When ordered Ti₀.₅Zr₀.₅O₂ (No. 65) is calculated with PBE+U, the calculated electronic band gap is 2.22 eV. As measured, Ti0.5Zr0.5O2 (alloy, Pbcn) has a band gap of 3.65 eV (diffuse reflectance at room temperature). We ran PBE0@PBE on Sn2SSe3 (P-3m1) and found that its calculated electronic band gap is 1.79 eV. We ran GGA-PBEsol on Pb₃Ti₂SnO₉ (No. 123) and found that its calculated electronic band gap is 1.72 eV. We ran HSE on TiSnS4 (P-3m1) and found that its calculated electronic band gap is 0.99 eV. We ran GGA-PBE on Hf₃ZrSi₄S₄ (No. 107) and found that its calculated electronic band gap is 0.00 eV. When Y₂Sc₃N₅ (No. 166) (-4.5% (0001) biaxial strain, out-of-plane dimension fixed) is calculated with GGA-PBE, the calculated electronic band gap is 0.00 eV. When KBe₂BO₃F₂ (No. 155) (at 20 GPa) is calculated with HSE06@PBE, the calculated electronic band gap is 10.53 eV. Experiment gives KBe2BO3F2 (R32) at ambient pressure an optical gap of 8.43 eV (UV absorption edge). We ran GW (G0W0@PBE) on CaCd2P2 (P-3m1) and found that its calculated electronic band gap is 1.44 eV. As measured, it has a band gap of 1.58 eV (powder, photoluminescence). We ran PBE+D3(BJ) on MoSeTe (No. 186) (+1.6% (0001) biaxial strain, out-of-plane dimension fixed) and found that its calculated electronic band gap is 0.54 eV. We ran DFT-LDA on AlBN₂ (No. 187) and found that its calculated electronic band gap is 1.72 eV. We ran DFT-LDA on InSb₃Se₃Te₃ (No. 8) (remark: doubtful: the gap is so narrow that the bands may be crossed or inverted) and found that its calculated electronic band gap is 0.05 eV. When ordered Ge₀.₆₂₅Sn₀.₃₇₅ (No. 156) (-3% (11-20) biaxial strain, out-of-plane dimension fixed) is calculated with GGA-PBE, the calculated electronic band gap is 0.00 eV.